DFT (PBE) predicts that BaLaGaO$_4$ (100) [I4mm] (4.0 Å slab) has an EA of 1.75 eV. Experiment gives Si3N4 (amorphous) an electron affinity of 2.1 eV. HSE06@PBE gives β-Si$_3$N$_4$ (0001) [P6$_3$/m] (4.4 Å slab) an EA of 4.15 eV. vdW-DF-C09 predicts that the (100) surface of Ga2Al2P3Cl3 [C2] (20.5 Å film) has an EA of 4.26 eV. PBE0@PBE predicts that a 2D form of HfZr$_2$Se$_6$ [R$\bar{3}$] (thickness of 2 layers) has an EA of 4.47 eV. PBE0@PBE predicts that a (0001) slab of SiO$_2$ (with a thickness of about 7 Å) has an EA of 4.02 eV. WC gives TiBrCl (101) [P4/nmm] (10.8 Å slab) an EA of 3.85 eV. DFT (PBEsol) gives CdCrTe$_2$ (010) [R3m] (4.5 Å slab) an EA of 4.17 eV. vdW-DF predicts that a sheet of WMoS2Se2 [Cm] (2 layers) (remark: doubtful) has an EA of 4.06 eV. HSE06@PBE gives the (001) surface of orthorhombic InS [Pnnm] (7.9 Å film) an EA of 4.00 eV. DFT (PBE) gives BeZn$_2$S$_2$Te (010) [Imm2] (7.8 Å slab) an EA of 3.33 eV. Experiment gives GeSe (Pnma) an electron affinity of 4.27 eV (ionisation energy less the band gap). HSE06@PBE predicts that a sheet of alpha-GeSe [Pnma] (4 layers) has an EA of 3.52 eV. DFT (r2SCAN) gives the (110) surface of MoReS2Te2 [Imm2] (10.1 Å film) an EA of 4.57 eV.